Calculated properties

compound, space group, system, method, theoretical band-gap energy [eV], measured
BrCl₃K₂Pd, No. 38, -, PBEsol, 1.34, -
TiIrO4, P21/c, "(010) surface, 9.7 Å film", PBEsol, 0.00, -
AlBN₂, No. 156, "(11-20) facet, 5.7 Å film", HSE06@PBE, 3.55, -
Ni₃Sb₂Sn₂, No. 12, "(110) facet, 7.7 Å film", PBE, 0.00, -
RbAuIBr2, P-1, -, HSEsol, 0.52, -
alpha-GeSe, Pnma, "sheet, 3 layers", HSE06@PBE, 1.40, "GeSe (Pnma): band gap = 1.26 eV (nanostructure, 4 layers, diffuse reflectance)"
TaWMoP3, P3m1, "(11-20) surface, 6.5 Å film", r2SCAN, 0.00, -
InO₃Sc, No. 161, -, PBEsol, 2.85, -